PBEsol predicts that Li2AgAuSnS4 (space group #23) (remark: without LO-TO splitting) has a highest phonon wavenumber at q = 0 (without LO–TO splitting) of 380 cm^-1.

PBEsol predicts that Mn2CoAl (space group F-43m) (+1% uniaxial strain along [001]) (remark: doubtful; without LO-TO splitting) has a highest phonon wavenumber at q = 0 (without LO–TO splitting) of 379 cm^-1.

PET-OMat-S (machine-learned potential) predicts that CaNiCu (space group #74) (remark: without LO-TO splitting) has a highest phonon wavenumber at q = 0 (without LO–TO splitting) of 226 cm^-1.

PET-OMAD-S (machine-learned potential) gives MgMoN2 (space group P63/mmc) (remark: without LO-TO splitting) a highest phonon wavenumber at q = 0 (without LO–TO splitting) of 792 cm^-1.

PBEsol predicts that LaAu2Al (space group #166) (remark: without LO-TO splitting) has a highest phonon wavenumber at q = 0 (without LO–TO splitting) of 271 cm^-1.

PBEsol gives AgGaO2 (space group #122) (remark: without LO-TO splitting) a highest phonon wavenumber at q = 0 (without LO–TO splitting) of 716 cm^-1. Measurements on AgGaO2 (3-layer polytype, R-3m) find a highest zone-centre phonon of 674 cm⁻¹ (powder, Raman).

r2SCAN predicts that BaGaAlSe4 (space group #125) (-0.75% biaxial strain in the (001) plane) (remark: without LO-TO splitting) has a highest phonon wavenumber at q = 0 (without LO–TO splitting) of 397 cm^-1.

SevenNet-0 (machine-learned potential) predicts that La2Ni8PtSi (space group #71) (remark: without LO-TO splitting) has a highest phonon wavenumber at q = 0 (without LO–TO splitting) of 327 cm^-1.